Calculated properties

Q: What does GGA-PBEsol give for CaSnAs in P4/nmm?
A: The ρ is 4.92 g/cm3 and the total DOS at the Fermi energy is 0.24 per eV per atom.

Task: estimate the r²SCAN result for Pd₃Tl₂Se₂ in #166.
Answer: mean atomic volume 21.3 Å³/atom

Q: What does r²SCAN give for MgTa₂C₃ in #71?
A: The net magnetization is 0.00 Bohr magnetons per atom.

Task: estimate the GGA-PBEsol result for C15 CuBe₂.
Answer: logarithmic average phonon frequency ω_log 37.7 meV and λep⟨(ħω)²⟩ 428 meV²

Task: estimate the HSE06 result for LiCa₂Ta₃O₁₀ in #119.
Answer: mean atomic volume 13.1 Å³/atom

Task: estimate the r²SCAN result for CsSiPTe in #14.
Answer: optical dielectric constant calculated with r2SCAN 8.87

Q: What does r2SCAN, for the best-conducting or the mean polarisation give for Sc₃AsS₂ in #71 (remark: above a zero of ε1 at 1.83 eV that is too damped to count)?
A: The Epl of the lowest plasmon mode (best-conducting or average polarization) is 18.78 eV.

Q: What does r²SCAN give for Y₃Al in #221?
A: The net magnetization is 0.36 Bohr magnetons per atom.

Task: estimate the HSE06 result for defect chalcopyrite CdAl₂S₄.
Answer: net magnetization 0.00 Bohr magnetons per atom

Task: estimate the r²SCAN result for orthorhombic SrHfO₃ in #62.
Answer: electronic part of the relative permittivity (εel) 4.08, lowest zone-centre optical mode frequency 88 1/cm, highest zone-centre vibrational frequency including the LO shift 813 1/cm and mean polar phonon frequency 169 1/cm

Q: What does r²SCAN give for L12 TaRh₃?
A: The electrical resistivity at 300 K is 8.4 μΩ cm.

Q: What does r²SCAN give for Mg2BeSi3N6 in P21?
A: The E_f is -1.34 eV atom⁻¹.

Q: What does r²SCAN give for KNa₂Al₃F₁₂ in #5?
A: The mean atomic volume is 14.1 Å³/atom.

Task: estimate the HSE06 result for Ge(NH₂)₂ in #15.
Answer: theoretical direct band gap 1.92 eV

Task: estimate the r²SCAN result for Lu₃AlN in #221.
Answer: r2SCAN resistivity of a square wire of width 8 nm at 300 K 57.6 μΩ cm

Q: What does GGA-PBEsol give for MgCuAl in #74 (wavelength: 250, thickness: 10)?
A: The CIE 1976 a,b chroma is 1, the solar-weighted absorptance of a planar surface is 25 %, the light transmittance τv for a 10-nm-thick layer is 14 % and the energy width of the hyperbolic regime is 0.00 eV.

Experimentally, BaSe3 (P-421m) has a density of 5.52 g/cm³ (BaS3 type, X-ray powder diffraction).
Q: What does r2SCAN+rVV10 give for BaSe₃ in #113?
A: The ρ is 5.52 g/cm3, the energy relative to the most stable decomposition products is -43 meV per atom and the atomization energy per atom is 3.85 eV atom⁻¹.

Q: What does HSE06 give for CsSn₂Cl₅ in #46?
A: The theoretical energy band gap is 3.94 eV.

Task: estimate the r²SCAN result for TiSnO4 in Pc (window: 120 400).
Answer: Raman shift of the strongest line from 120 to 400 cm⁻¹ 275 1/cm, Raman efficiency of the most intense line between 120 and 400 cm⁻¹ 678.5 10⁻⁹ per cm and steradian, differential Raman cross-section per unit volume summed over all non-LO lines between 120 and 400 cm⁻¹ 2740.6 10⁻⁹ per cm and steradian, area fraction of the most intense Raman band in the 120–400 cm⁻¹ range among all bands above 50 cm⁻¹ (excluding longitudinal modes) 15 % and highest zone-centre vibrational wavenumber excluding the longitudinal-optical (LO) shift 804 1/cm

As measured, Li7Sn2 (Cmmm) has a formation enthalpy of -360.9 kJ/mol (powder, calorimetry).
Q: What does r²SCAN give for Li₇Sn₂ in #65?
A: The E_f is -0.41 eV atom⁻¹.

When Cd(OH)2 (Cm) is measured, the density is 4.81 g/cm³ (γ, monoclinic Im, powder, directly measured density, not X-ray).
Q: What does r2SCAN+D4 give for γ-Cd(OH)₂?
A: The ρ is 4.93 g/cm3 and the energy relative to the most stable decomposition products is -27 meV per atom.

Q: What does the Bethe-Salpeter equation (on r2SCAN's bands) give for SnB₂O₃F₂ in #157?
A: The lowest singlet exciton binding energy from the Bethe–Salpeter equation is 0.923 eV, the energy of the first bright exciton relative to the lowest singlet exciton is 0.000 meV, the total oscillator strength per unit volume of the lowest-energy bright exciton is 9.64 per nm³, the lowest bright exciton oscillator strength for optimally polarised light is 14.5 per nm³ and the exciton singlet–triplet splitting is 1431.1 meV.

Task: estimate the r2SCAN+rVV10 result for BaAg₂P₄ in #70.
Answer: net magnetization 0.00 Bohr magnetons per atom

Task: estimate the GGA-PBEsol result for MgPd2Sn in Fm-3m.
Answer: net magnetization 0.00 Bohr magnetons per atom